Simulation summary

VCoSi (space group F-43m) by HSE06 → calculated bandgap 1.51 eV
TlInAl2Br8 (space group P-1), sheet, 2 layers by rev-vdW-DF2 → calculated bandgap 2.29 eV
ordered Hf0.5Zr0.5O2 (010) (space group Pc, no. 7), 15.1 Å thin film by HSE06@PBE → calculated bandgap 5.31 eV
In4GaP5 (space group Imm2), (100) surface, 4.1 Å film by optB88-vdW → calculated bandgap 1.77 eV; vs measured: bulk Ga0.2In0.8P (alloy, F-43m): band gap = 1.54 eV (single crystal, 300 K, direct, absorption)
Ti3Se4 (space group P63/m) by LDA → calculated bandgap 0.00 eV; vs measured: Ti3Se4 (C2/m): band gap = 0 eV (metallic, no gap)
ordered W0.5Mo0.5Se2 (space group Pmma, no. 51) by LDA → calculated bandgap 0.72 eV; vs measured: W0.5Mo0.5Se2 (monolayer, P63/mmc): optical gap = 1.57 eV (monolayer, 300 K, photoluminescence)
ordered Ga1.5Al0.5O3 (space group Cm, no. 8) by r2SCAN+D3(BJ) → calculated bandgap 3.50 eV; vs measured: Ga1.5Al0.5O3 (alloy, monoclinic beta, C2/m): band gap = 5.15 eV (film, XPS energy loss onset)
GaAl2InO6 (space group Cm, no. 8) by PBE → calculated bandgap 2.69 eV
Zr2HfSe6 (space group R-3, no. 148), 2D sheet, number of layers: 1 by PBE0@PBE → calculated bandgap 1.91 eV
BiSb3STe3Se2 (space group Cm, no. 8) by PBE+D3(BJ) → calculated bandgap 0.00 eV
ordered Cd0.2Zn0.8Se (100) (space group I-4m2, no. 119), 4.1 Å thin film by LDA → calculated bandgap 2.35 eV; vs measured: Cd0.2Zn0.8Se (alloy, zincblende, F-43m): band gap = 2.37 eV (film, 300 K, spectroscopic ellipsometry)
Ta2TiHfSi8 (space group Cm, no. 8) by PBEsol → calculated bandgap 0.00 eV
ZrHfSiGeO8 (space group I-4m2, no. 119) by HSE06 → calculated bandgap 6.73 eV
ordered AgBr0.5Cl0.5 (space group P4/mmm, no. 123) by HSE06@PBE → calculated bandgap 1.92 eV
ordered OsGe0.25Sn0.75 (space group R3, no. 146) by HSE06 → calculated bandgap 0.47 eV
rocksalt magnesium sulphide by PW91 → calculated bandgap 2.82 eV
GaScN2 (space group R3m) by HSE06 → calculated bandgap 3.33 eV
ordered GaTe0.5Se0.5 (space group R3m, no. 160), 2D sheet, 3 ML by PBE+D3(BJ) → calculated bandgap 0.61 eV; vs measured: GaTe0.5Se0.5 (alloy, monoclinic, C2/m): band gap = 1.8 eV (nanostructure, photoluminescence)
Si2P2S (space group Cmc21, no. 36) by HSE06 → calculated bandgap 2.07 eV
TiSnO4 (space group P312, no. 149) by r²SCAN → calculated bandgap 3.99 eV
scacchite (MnCl2) (space group R-3m), sheet, 1 layer by HSEsol (remark: not the ground state) → calculated bandgap 4.49 eV
Ca2Li2SbAs (space group Pmm2, no. 25) by PBE → calculated bandgap 0.00 eV
ordered InSe0.5S0.5 (space group R3m, no. 160) by PBE+D3(BJ) → calculated bandgap 0.48 eV
rhombohedral boron nitride, 2D sheet, 3 ML by LDA → calculated bandgap 4.06 eV; vs measured: BN (R3m): optical gap = 6.15 eV (film, 1 layer, 4 K, deep-UV reflectance contrast)